Simulation summary

| formula | space group | method | calculated band gap [eV] | measured |
|---|---|---|---|---|
| NaCu3Se2 | C2/m, #12 | HSE06 | 0.7 | - |
| bismuth tantalate | C2/c, #15 | HSE06 | 4.1 | BiTaO4 (P-1): band gap = 2.77 eV (powder, UV-visible diffuse reflectance) |
| Cs2PdSe2 | Cmc21, #36 | HSE06 | 1.9 | - |
| K2OsONI5 | Pnma, #62 | HSE06 | 2.8 | - |